Computed values

trigonal ordered W0.5Mo0.5SSe [P-3m1] (+1% axial strain along [1-100] at fixed cross-section) was studied in r2SCAN+D3(BJ), where its mean nearest-neighbour (NN) spacing equals 2.449 angstrom, its shortest bond length from Mo to its first coordination sphere equals 2.410 angstrom and its longest Mo–neighbour distance in the first coordination sphere equals 2.527 angstrom.

Within PBEsol, tetragonal MoFeBa2Se6 [I4/m] (remark: doubtful) is found to have a calculated density of 6.133 g/cc, a mean nearest-neighbour (NN) spacing of 2.605 angstrom, a cell parameter a of 6.434 angstrom, a unit-cell edge length c of 11.78 angstrom and a mean distance between the iron site and the 4 closest atoms of 2.349 angstrom.

monoclinic GeSSe [Cc] was studied in PET-OMAD-S (machine-learned potential) (remark: without LO-TO splitting), where its highest optical phonon frequency at Γ equals 373 cm^-1.

Within PBE, rhombohedral ordered InP0.8As0.2 [R3m] is found to have a ΔHf of -0.23 eV per atom.

Within PBEsol, hexagonal CaLiP [P-62m] ((0001) plane strained biaxially by +1%) is found to have a cell parameter a of 6.978 angstrom, a unit-cell edge length c of 4.090 angstrom, a calculated density of 2.252 g/cc, a mean nearest-neighbour (NN) spacing of 2.748 angstrom, a shortest bond length from Li to its first coordination sphere of 2.625 angstrom and a longest Li–neighbour distance in the first coordination sphere of 3.267 angstrom.

Within rev-vdW-DF2, monoclinic MoSnO5 [P2_1/m] ((001) plane strained biaxially by +0.8%) is found to have a theoretical E_gap of 2.34 eV.

Within LDA, monoclinic ordered Sn0.75Ge0.25O [C2/m] is found to have a harmonic average of the effective mass of holes over crystal directions of 1.503 m0.

Within MACE-MPA-0 (machine-learned potential), AlTa3C2 MAX phase is found to have a volume of 13.1 Å3/atom. Experimentally, it has a volume of 13.18 Å³/atom (293 K, diffraction).

Within PBEsol, rutile GeO2 [P4_2/mnm] ((001) plane strained biaxially by -0.5%) is found to have an electron effective mass of 0.23 m0.

Within r2SCAN+rVV10, orthorhombic ordered W0.25Mo0.75Se2 [Pmm2] ((010) plane strained biaxially by -1.5%) is found to have a longest W–neighbour distance in the first coordination sphere of 2.525 angstrom.

FeB-type ZrSi was studied in vdW-DF-cx, where its electronic DOS in a window of about ±0.2 eV centered on the Fermi energy equals 0.261 states/eV per atom.

Within PBEsol, L12 Pt3Fe (remark: not the ground state) is found to have a volume of 14.3 Å3/atom. Experiment gives it a volume of 14.42 Å³/atom (diffraction).

monoclinic In6Te2Se3S [Cm] was studied in PBE+D3(BJ), where its volume equals 31.0 Å3/atom.

Within PBE, cubic BAs [F-43m] (remark: without LO-TO splitting) is found to have a highest optical phonon frequency at Γ of 679 cm^-1. Experimentally, it has a highest zone-centre phonon of 698 cm⁻¹ (zinc blende, single crystal, 294 K, Raman spectroscopy).

Within LDA, K2SnCl6 [Fm-3m] is found to have a volume of 24.8 Å3/atom. Experimentally, it has a volume of 27.45 Å³/atom (diffraction).

monoclinic V3TiO8 [C2/m] (+2.25% [100]/[010] shear strain) was studied in LDA, where its magnetic moment per atom equals 0.23 μB per atom.

NaMgAs [P4/nmm] (+2.4% biaxial strain in the (001) plane) was studied in revPBE+D3(BJ) (remark: without LO-TO splitting), where its highest optical phonon frequency at Γ equals 315 cm^-1.

tetragonal NbSn2InO6 [P4/mmm] was studied in PBEsol, where its ΔHf equals -1.71 eV per atom.

Within MACE-MPA-0 (machine-learned potential), Hf2Mo2CN [Cmmm] (+3% biaxial strain in the (010) plane) is found to have a volume of 14.6 Å3/atom.

Within LDA, ScN [P63/mmc] (-0.75% biaxial strain in the (0001) plane) is found to have a theoretical E_gap of 0.25 eV. In the lab, unstrained ScN (Fm-3m) shows a band gap of 0.9 eV.

A sheet of WS2 was studied in HSE06@PBE, where its electron affinity (EA) equals 3.55 eV.

Ca2H3NO6 [P-62m] was studied in TASK, where its harmonic average of the effective mass of holes over crystal directions equals 4.308 m0.

orthorhombic Al3YN4 [Cmmm] was studied in HSE06, where its theoretical E_gap equals 2.88 eV.

Within PBE, rhombohedral AlBi2ScO6 [R3] (biaxially strained by +3% in the (0001) plane, cell otherwise fixed) is found to have a theoretical direct band gap of 3.105 eV.